{"compound": "hexagonal InBNAs", "space_group": "P-6m2", "system": "under an applied pressure of 0.5 GPa", "method": "LDA (VWN)", "calculated band-gap energy [eV]": 0.00}
{"compound": "tetragonal RbNaS", "space_group": "P4/nmm", "method": "HSE06+D3(BJ)", "calculated band-gap energy [eV]": 3.49}
{"compound": "layered LiNbO2", "method": "HSEsol", "calculated band-gap energy [eV]": 2.39}
{"compound": "tetragonal ordered NaTa0.5Nb0.5O3", "space_group": "P4/mmm", "system": "[001], [100] shear strain component = +3.38%", "method": "HSE06@PBE", "calculated band-gap energy [eV]": 3.56}
{"compound": "orthorhombic TaV2CN2", "space_group": "Amm2", "system": "-2.4% (001) biaxial strain, out-of-plane dimension fixed", "method": "PBE", "calculated band-gap energy [eV]": 0.00}
{"compound": "trigonal Ge2SbAsTe5", "space_group": "P3m1", "system": "biaxially strained by -0.75% in the (0001) plane", "method": "HSE06@PBE", "remark": "doubtful: the step to a band edge, which was taken from another method's bands, may not hold here", "calculated band-gap energy [eV]": 0.31}
{"compound": "orthorhombic Cu3AsS4", "space_group": "Pmn21", "system": "+1.5% (001) biaxial strain, out-of-plane dimension fixed", "method": "HSE06", "calculated band-gap energy [eV]": 0.57, "lab value": "unstrained Cu3AsS4 (Pmn21): band gap 1.24 eV"}
{"compound": "10H-ZnS", "space_group": "P63mc", "system": "+4.5% uniaxial strain along [0001]", "method": "PBE", "calculated band-gap energy [eV]": 1.77, "lab value": "unstrained ZnS (phase not stated): band gap 3.68 eV (300 K)"}
{"compound": "beta-BeO", "system": "biaxially strained by -2% in the (001) plane", "method": "HSE06@PBE", "calculated band-gap energy [eV]": 9.27, "lab value": "unstrained BeO (P63mc): band gap 10.6 eV"}
{"compound": "Ga7AlAs8", "space_group": "Cm", "system": "+1% biaxial strain in the (100) plane", "method": "HSE06@PBE", "calculated band-gap energy [eV]": 0.74}
{"compound": "tetragonal ordered Sn0.125Si0.375Ge0.5", "space_group": "I-42m", "method": "HSE06@PBE", "calculated band-gap energy [eV]": 0.97}
{"compound": "Co2AgAu", "space_group": "P-6m2", "system": "+2.25% uniaxial strain along [1-100]", "method": "r²SCAN", "calculated band-gap energy [eV]": 0.00}
{"compound": "cubic CsW2N6", "space_group": "Fd-3m", "system": "under an applied pressure of 7.5 GPa", "method": "PBE", "calculated band-gap energy [eV]": 0.00}
{"compound": "WMoSe4", "system": "sheet, on the lattice of WMoS4", "method": "HSE06@PBE", "calculated band-gap energy [eV]": 1.86}
{"compound": "monoclinic ordered Hg0.5Zn0.5S", "space_group": "Cm", "system": "uniaxial strain ∥ [010]: +3%, transverse dimensions constant", "method": "PBEsol", "calculated band-gap energy [eV]": 0.46}
{"compound": "rhombohedral AlBP2", "space_group": "R3m", "method": "HSE06@PBE", "calculated band-gap energy [eV]": 1.32}
{"compound": "Mg4SSe3", "space_group": "Cm", "method": "LDA", "calculated band-gap energy [eV]": 2.45}
{"compound": "SnPb2Ge3", "space_group": "I-4m2", "system": "+1.5% uniaxial strain along [100]", "method": "PBEsol", "calculated band-gap energy [eV]": 0.00}
{"compound": "rhombohedral ordered Mg0.5Zn0.5O", "space_group": "R-3m", "system": "biaxially strained by -1% in the (0001) plane", "method": "HSE06@PBE", "calculated band-gap energy [eV]": 4.83, "lab value": "Mg0.5Zn0.5O (alloy, P63mc): band gap 4.5 eV (film)"}
{"compound": "NbWV2Si4", "space_group": "Pmm2", "system": "on the lattice of NbZrV2Si4", "method": "PBEsol", "calculated band-gap energy [eV]": 0.00}
{"compound": "hexagonal LiCl", "space_group": "P63mc", "method": "HSE06", "calculated band-gap energy [eV]": 7.13, "lab value": "LiCl (rock salt, Fm-3m): band gap 9.4 eV (mostly low-temperature values)"}
{"compound": "TiS2", "space_group": "P-3m1", "system": "on the lattice of HfS2", "method": "HSEsol", "calculated band-gap energy [eV]": 0.90, "lab value": "TiS2 (P-3m1): band gap 0.3 eV (give or take 0.1, an indirect gap, at an unstated temperature, by angle-resolved photoemission, on a nearly stoichiometric sample)"}
{"compound": "MgZn3O4", "space_group": "Pmm2", "method": "LDA (VWN)", "calculated band-gap energy [eV]": 1.12, "lab value": "MgZn3O4 (alloy, P63mc): band gap 3.83 eV (film, optical absorption)"}
{"compound": "β-Ge3N4", "space_group": "P63/m", "system": "biaxially strained by +2% in the (0001) plane", "method": "PBE0@PBE", "calculated band-gap energy [eV]": 3.36}